Calculated properties

| Formula | Symmetry | Case | Method | Volume per atom [Å^3/atom] | experiment |
|---|---|---|---|---|---|
| scandium oxide (ScO₂) | P1̄ | - | HSE06 | 11.0 | - |
| Hf₃Pd intermetallic | P4/mmm | - | optPBE-vdW | 20.2 | - |
| HfSi3CGe3 | Pmm2 | - | LAK | 20.2 | - |
| MgCd2Se3 | Cmc21 | -1% biaxial strain in the (001) plane | r2SCAN | 27.6 | - |
| barium silver silicide (BaAg₂Si₂) | I4/mmm | - | LDA | 20.3 | - |
| Ag₅In intermetallic | R32 | - | r²SCAN+D3(BJ) | 17.5 | - |
| radium telluride (RaTe₂) | C2/c | - | r2SCAN | 44.6 | - |
| ordered CdSe₀.₅Te₀.₅ | P4̄m2 | uniaxial [001] strain of -2.25% | PBEsol | 31.1 | - |
| barium strontium copper oxide (Ba₂SrCu₃O₆) | C2/m | - | HSE06 | 14.5 | - |
| MgYZnGa intermetallic | F4̄3m | - | PET-MAD-S 1.6 (machine-learned potential) | 20.0 | - |
| NiAs-type TiS | - | - | PET-OMat-S (machine-learned potential) | 14.8 | volume 15.18 Å³/atom (diffraction) |
| iron silicide (Fe₃Si) | Fm3̄m | - | PBEsol | 10.6 | volume 11.24 Å³/atom (diffraction) |
| TiWZn₄ intermetallic | F4̄3m | - | HSE06 | 14.2 | - |
| rubidium lutetium selenide (RbLuSe₂) | R3̄m | - | vdW-DF | 31.4 | volume 29.06 Å³/atom (153 K, diffraction) |
| Sr2Ag2PAs | Amm2 | - | r2SCAN | 24.1 | - |
| Rb₃BAs₂ | C2/c | 3 GPa | MS0 | 31.1 | Rb3BAs2 (C2/c) at ambient pressure: volume 34.62 Å³/atom (diffraction) |
| lanthanum tin lead oxide (La₄SnPb₃O₄) | I4mm | - | MACE-MPA-0 (machine-learned potential) | 23.9 | - |
| NbWMoFe intermetallic | Imm2 | - | HSE06 | 15.5 | - |
| ilmenite SnCdO₃ | - | (101̄0) in-plane biaxial strain of +2.4% | r2SCAN | 13.4 | - |
| SnCdCu₂SeTe₃ | Cm | - | HSE06 | 29.0 | - |
| barium phosphide (BaP) | Immm | - | PET-OMat-S+D3(BJ) (machine-learned potential) | 34.4 | - |
| epsilon-FeSi-type NiSi | - | (001) in-plane biaxial strain of -1% | r2SCAN | 11.1 | unstrained NiSi (Pnma): volume 12.10 Å³/atom (diffraction) |
| L12 SnPd₃ | - | - | vdW-DF3-opt1 | 15.9 | volume 15.71 Å³/atom (diffraction) |
| potassium silver aluminum sulfide (KAgAl₂S₄) | I4̄2m | - | r2SCAN | 23.5 | - |